Simulation summary

Formula	Space group	Case	Method	Remark	Result	expt.
monoclinic Mn$_2$TaS$_6$	C2/m, #12	atomically thin sheet, 1 layer	PBEsol+SOC	doubtful: the k-mesh, or the interpolation on it, may be too coarse	magnetic moment 0.58 μB/atom	-
cubic Mn$_2$As	F$\bar{4}$3m, #216	(110) surface plane, 3.9 Å film	HISS	-	magnetic moment 2.92 μB/atom	-
tetragonal GaFe$_5$V$_4$	P4/mmm, #123	-	DFT (PBEsol)	-	elastic constant C13 195.2 GPa; elastic constant C33 304.9 GPa; elastic constant C44 91.42 GPa; largest spin moment on one atom 0.955 μB; Poisson's ratio (Hill average) 0.345; longitudinal speed of sound in a polycrystal 6.536 km/s	-
monoclinic ordered Ga$_{0.5}$Al$_{0.5}$N	Cm, #8	neutral vacancy on the N sublattice (V$_{\mathrm{N}}$) (site 3 of 6), 36-atom cell	DFT (r2SCAN)	-	mean outward shift of the defect site's first shell of neighbours -0.039 Å; largest shift of a host atom 0.121 Å	-
tetragonal InPt$_2$Y$_2$	P4/mbm, #127	(100) surface plane, 11.5 Å film	DFT (r2SCAN)	-	surface energy 1.46 J/m2	-
monoclinic ordered CdSe$_{0.25}$Te$_{0.75}$	Pm, #6	-	hybrid DFT (HSE06)	-	computed widest gap near the Fermi level 1.228 eV; computed gap between filled and empty levels 1.228 eV	-
tetragonal Rh$_3$TaTi$_2$	P4/mmm, #123	-	hybrid DFT (HSE06)	-	density of states within about 0.2 eV of the Fermi level 0.600 states/eV per atom	-
trigonal ordered In$_{0.125}$Ga$_{0.75}$Al$_{0.125}$N	P3m1, #156	-	DFT (r2SCAN)	-	lattice constant a 3.213 Å; lattice constant c 21.02 Å	-
tetragonal ZnNb$_4$Si	P4/mcc, #124	In on the Si site (In$_{\mathrm{Si}}$), 1 in 4	DFT (PBEsol)	-	density of states within about 0.4 eV of the Fermi level 0.715 states/eV per atom	-
Mg2Cr2O7	-	(110) film, about 15 Å thick (on the ordered crystal's own axes), with S for the outermost O	DFT (r2SCAN)	-	magnetic moment 0.18 μB/atom	-
hexagonal PtV$_3$Zr$_2$	P6$_3$/mmc, #194	(10$\bar{1}$0) surface plane, 4.4 Å film	WC	-	density of states within about 0.2 eV of the Fermi level 1.635 states/eV per atom	-
monoclinic ZnCaBa	C2/m, #12	-	hybrid DFT (HSE06)	doubtful: it includes the strain energy of another functional's geometry	formation energy -0.09 eV/atom	-
Zr5P2S4	R-3m	As substituting for P, 1 in 6	DFT (LDA)	-	density of states within about 0.4 eV of the Fermi level 0.363 states/eV per atom	-
Sn$_2$GeS$_2$Se$_4$	-	atomically thin sheet	DFT (r2SCAN)	-	lattice constant a 3.709 Å; lattice constant b 19.28 Å; height between the outermost atoms 3.099 Å	-
hexagonal SnSc$_4$C$_2$Se	P$\bar{6}$m2, #187	neutral Se-on-Sn antisite defect (Se$_{\mathrm{Sn}}$), 32-atom cell	DFT (r2SCAN)	-	mean outward shift of the defect site's first shell of neighbours -0.026 Å; largest shift of a host atom 0.191 Å	-
monoclinic Cu$_2$Ba$_3$Si$_4$	C2/m, #12	neutral native Si interstitial (Si$_{\mathrm{i}}$), 27-atom cell	MS1	-	density of states within about 0.4 eV of the Fermi level 0.383 states/eV per atom	-
orthorhombic PdTa$_4$	Fmmm, #69	(010) surface plane, 9.0 Å film	OFR2	-	work function 4.61 eV	-
(100) CePdAl3 surface	I4mm, #107	t_film = 10.6 Å	DFT (r2SCAN)	-	computed band gap 0.00 eV	bulk CePdAl3 (alloy, I4mm): band gap = 0 eV (metallic, no gap)
monoclinic ordered Sr$_{0.5}$Ca$_{0.5}$Si$_{0.5}$Ge$_{0.5}$N	Pm, #6	-	hybrid DFT (HSE06)	-	computed band gap 0.00 eV	-
cubic NiCaRb$_2$F$_6$	Fm$\bar{3}$m, #225	neutral vacancy on the F sublattice (V$_{\mathrm{F}}$), 30-atom cell	DFT (r2SCAN)	-	mean outward shift of the defect site's first shell of neighbours -0.091 Å; largest shift of a host atom 0.156 Å	-
trigonal ordered Hf$_{0.8}$Zr$_{0.2}$S$_2$	P$\bar{3}$m1, #164	-	HSE06+D3(BJ)	-	computed widest gap near the Fermi level 1.439 eV; computed gap between filled and empty levels 1.439 eV	-
monoclinic AgAu$_2$Pd$_6$	C2/m, #12	(100) surface plane, 8.4 Å film	HSE12s	doubtful: it includes the strain energy of another functional's geometry	surface energy 1.44 J/m2	-
CdSnSCl2	Cmcm	sheet, 1 layer	rVV10	-	computed band gap 2.84 eV	bulk CdSnSCl2 (orthorhombic): band gap = 2.87 eV
tetragonal Ru$_2$LaSrSi$_2$	P4mm, #99	neutral vacancy on the Si sublattice (V$_{\mathrm{Si}}$) (site 2 of 2), 24-atom cell	PBEsol+DMFT	-	largest lasting moment of a d shell in the paramagnet 0.072 μB; largest instantaneous moment of a d shell 1.428 μB	-